[WC] GaAl7As8 [C2/m], -1.5% uniaxial strain along [100]: density of states within about 0.4 eV of the Fermi level = 0.214 states/eV per atom
[PBEsol] Ni2Co2GeSi3 [Pm, No. 6], -1.5% isotropic strain within the (100) plane: lattice constant a = 5.299 Å, lattice constant b = 3.107 Å, lattice constant c = 5.701 Å, density = 6.937 g/cm³, mean distance to the nearest neighbour = 2.265 Å, shortest distance from Si to its first shell of neighbours = 2.234 Å
[MACE-MPA-0 (machine-learned potential)] AlGa2SbAs2 [Imm2, No. 44]: volume = 25.5 Å³ per atom
[PBE] Sn2Mn3Zr3 [P-6m2, No. 187]: energy of formation = -0.01 eV per atom
[PBEsol] WTaC2 [C2/m, No. 12], -0.75% isotropic strain within the (001) plane: density of states within about 0.2 eV of the Fermi level = 0.348 states/eV per atom, energy relative to the unstrained cell = 2.757 meV/atom, mean in-plane stress, positive in tension = -5.469 GPa
[PET-OMat-S+D3(BJ) (machine-learned potential)] ZnCd6STe6 [Cm, No. 8]: bulk modulus = 42 GPa
[PBE] Ba2MnSnO6 [P-3m1], +1% uniaxial strain along [0001]: volume = 16.0 Å³ per atom
[PBE+U] CrMg3O5 [P4/nmm, No. 129]: energy of formation = -2.60 eV per atom
[PBE] Co3Ti3Ge2Si [P-62m, No. 189] (remark: doubtful: the average over energy may be far from the value at the Fermi level itself, and can even change the other way): density of states within about 0.2 eV of the Fermi level = 0.842 states/eV per atom
[r²SCAN] SnTiMn2O6 [R3, No. 146], lattice parameters set to Mn2ZrSnO6 values: largest spin moment on one atom = 4.506 μB
[PBE] CuF [F-43m]: density = 4.690 g/cm³, mean distance to the nearest neighbour = 2.117 Å, lattice constant a = 4.890 Å, mean distance from the F site to its 4 nearest neighbours = 2.117 Å
[PBE] CuNiRu [I4mm, No. 107], uniaxial strain ε = +1.5% along [100]: density of states within about 0.2 eV of the Fermi level = 1.300 states/eV per atom, mean Fermi velocity = 2.714 10⁵ m/s, energy relative to the unstrained cell = 1.617 meV/atom, uniaxial stress, positive in tension = 2.544 GPa
[rev-vdW-DF2] Ge2BiSbTe5 [R3m], +0.8% biaxial strain in the (0001) plane: volume = 31.5 Å³ per atom
[HSE06] Na4CuPdF8 [P-1], +1.6% biaxial strain in the (100) plane: net moment = 0.07 μB per atom
[LDA] ordered Sn0.5Ge0.5O2 [P-3m1, No. 164], +2% isotropic strain within the (0001) plane: energy relative to the unstrained cell = 11.86 meV/atom, mean in-plane stress, positive in tension = 7.767 GPa
[PBEsol] vacancy-ordered double perovskite Rb2HfCl6 [Fm-3m] (remark: without LO-TO splitting): top optical phonon = 338 cm⁻¹
[PBE] TaSiC2 [P3m1]: density of states within about 0.4 eV of the Fermi level = 0.340 states/eV per atom
[r²SCAN] WTa2N3 [P3, No. 143]: density of states within about 0.4 eV of the Fermi level = 0.359 states/eV per atom
[PBE] Sc4YN5 [Immm, No. 71] (remark: doubtful: the gap is so narrow that the bands may be crossed or inverted): computed smallest direct gap = 0.567 eV
[PBE] W3Zr2N5 [I4/mmm, No. 139] (remark: doubtful: it includes the strain energy of another functional's geometry): energy of formation = -0.51 eV per atom
[PBEsol] ruthenium disulfide (RuS2) [Pnnm, No. 58]: volume = 15.0 Å³ per atom [measured: RuS2 (Pa-3): volume = 14.72 Å³/atom (diffraction)]
[HSE06] tin dioxide (SnO2) [I-42d, No. 122]: computed band gap = 3.92 eV [measured: SnO2 (P42/mnm): band gap = 3.5 eV (approximate)]
[PBEsol] silver aluminate (AgAlO2) [P3m1, No. 156]: energy of formation = -1.60 eV per atom
[PBE] tungsten disulfide (WS2), isolated sheet: lowest optical phonon at the zone centre (negative if imaginary) = 282.1 cm⁻¹
[PBE+D3(BJ)] ordered In0.75Ga0.25Se [P3m1, No. 156], uniaxial strain ε = +1.5% along [1-100] (remark: doubtful: the gap is so narrow that the bands may be inverted): mean electron mass = 0.06 electron masses
[r²SCAN] Ti2ZrHfGe4Si4 [C222, No. 21], uniaxial strain ε = -0.75% along [010]: longest distance from Ti to its first shell of neighbours = 2.961 Å, mean transverse strain = 0.159 %
[CHGNet 0.3.0 (machine-learned potential)] ordered Zr0.5Ti0.5N [R-3m, No. 166], ε_biax = +2% in the (0001) plane, all other strains zero: energy relative to the unstrained cell = 10.93 meV/atom, mean in-plane stress, positive in tension = 7.856 GPa
[Stillinger-Weber (force field)] CdZn3S3Se [R3m]: bulk modulus = 82 GPa
[PBE] ordered Ga0.5Al1.5O3 [R3, No. 146] (remark: doubtful: it includes the strain energy of another functional's geometry): energy of formation = -2.65 eV per atom
[Vashishta (force field)] wurtzite InP [P63mc], +2.4% uniaxial strain along [0001]: volume = 26.1 Å³ per atom [measured: unstrained InP (F-43m): volume = 25.03 Å³/atom (diffraction)]
[PBEsol] Ti2HfCa3O9 [P-3m1, No. 164]: volume = 12.1 Å³ per atom
[PBEsol] Ni3PtRu3Fe [P-4m2, No. 115]: density = 12.43 g/cm³, mean distance to the nearest neighbour = 2.531 Å, lattice constant a = 3.680 Å, lattice constant c = 7.206 Å, mean distance from the Ru site to its 12 nearest neighbours = 2.600 Å